DFT results

| Compound | Space group | System | Functional | Average volume per atom [Å³/atom] | measured |
|---|---|---|---|---|---|
| lanthanum tantalate | #115 | under 2.5 GPa | MACE-MPA-0 (machine-learned potential) | 12 | LaTaO4 (Cmc21) at ambient pressure: volume = 13.72 Å³/atom (diffraction) |